First-principles data

## cerium tritelluride (Cmcm)
r2SCAN+rVV10 results
spin contribution to the Ce magnetic moment: 0.94 Bohr magnetons

## cerium orthophosphate (P21/c)
HSE06+D3 results
spin contribution to the Ce magnetic moment: 0.95 Bohr magnetons

## cerium tetraboride (P4/mbm)
vdW-DF-cx results
spin contribution to the Ce magnetic moment: 0.00 Bohr magnetons

## filled skutterudite Fe4CeP12 (Im-3)
r2SCAN meta-GGA results
spin contribution to the Ce magnetic moment: 0.00 Bohr magnetons

## CaC2-type cerium dicarbide
vdW-DF2 results
spin contribution to the Ce magnetic moment: 0.82 Bohr magnetons
experiment: ordered moment 1.74 μB (for Ce, 5 K, neutron powder diffraction)

## zircon-type cerium orthovanadate
r2SCAN+U results
spin contribution to the Ce magnetic moment: 0.91 Bohr magnetons

## CeS (Fm-3m)
optB88-vdW results
spin contribution to the Ce magnetic moment: 0.69 Bohr magnetons
experiment: ordered moment 0.57 μB (cubic, for Ce, 4.2 K)

## NiCeC2 (Amm2)
r2SCAN+rVV10 results
spin contribution to the Ce magnetic moment: 0.73 Bohr magnetons
experiment: ordered moment 0.25 μB (orthorhombic NiCeC2 type, for Ce, neutron diffraction)

## Cu2CeSi2 (I4/mmm)
revPBE+D3 results
spin contribution to the Ce magnetic moment: 0.00 Bohr magnetons
experiment: ordered moment 0.1 μB (ThCr2Si2 type, for Ce, A-type, slight Si excess, spin-density wave, approximate)

## skutterudite Os4CeP12
MS2 results
spin contribution to the Ce magnetic moment: 0.59 Bohr magnetons

## CeNi2Al3 (P6/mmm)
AM05 results
spin contribution to the Ce magnetic moment: 0.00 Bohr magnetons

## Pt2Ce (Fd-3m)
HSE06+D3 results
spin contribution to the Ce magnetic moment: 1.00 Bohr magnetons

## Sn3Ce (Pm-3m)
RPBE results
spin contribution to the Ce magnetic moment: 0.78 Bohr magnetons

## Ru2CeSi2 (I4/mmm)
optB88-vdW results
spin contribution to the Ce magnetic moment: 0.00 Bohr magnetons

## Bi4Pd3Ce3 (I-43d)
rVV10 results
spin contribution to the Ce magnetic moment: 0.00 Bohr magnetons

## CeIr2 (Fd-3m)
r2SCAN+rVV10 results
spin contribution to the Ce magnetic moment: 0.28 Bohr magnetons

## In5CoCe (P4/mmm)
PBE+D3 results
spin contribution to the Ce magnetic moment: 0.68 Bohr magnetons
spin contribution to the Co magnetic moment: 0.01 Bohr magnetons

## NaCeP2Se6 (P21/c)
revTPSS results
spin contribution to the Ce magnetic moment: 0.98 Bohr magnetons

## skutterudite Ru4CeP12
HSE06 hybrid DFT results
spin contribution to the Ce magnetic moment: 0.93 Bohr magnetons

## Ru4CeSb12 (Im-3)
r2SCAN+D4 results
spin contribution to the Ce magnetic moment: 1.04 Bohr magnetons

## cerium hexaboride (Pm-3m)
revTPSS results
spin contribution to the Ce magnetic moment: 0.77 Bohr magnetons
experiment: ordered moment 0.7 μB (CaB6 type, for Ce, 1.3 K)

## α-AlCe3
vdW-DF-cx results
spin contribution to the Ce magnetic moment: 0.32 Bohr magnetons

## Co3CeB2 (P6/mmm)
DFT-LDA results
spin contribution to the Ce magnetic moment: 0.00 Bohr magnetons
spin contribution to the Co magnetic moment: 0.00 Bohr magnetons

## Ga3Ce3Ge2O10S3 (P-62c)
r2SCAN+D3 results
spin contribution to the Ce magnetic moment: 0.94 Bohr magnetons

## Ce15B8N25 (R-3c)
HSEsol results
spin contribution to the Ce magnetic moment: 0.92 Bohr magnetons

## WCeO4Cl (Pc)
r2SCAN+U results
spin contribution to the Ce magnetic moment: 0.95 Bohr magnetons

## CdCeCsSe3 (Cmcm)
r2SCAN meta-GGA results
spin contribution to the Ce magnetic moment: 0.99 Bohr magnetons

## rock salt cerium mononitride
RPBE results
spin contribution to the Ce magnetic moment: 0.37 Bohr magnetons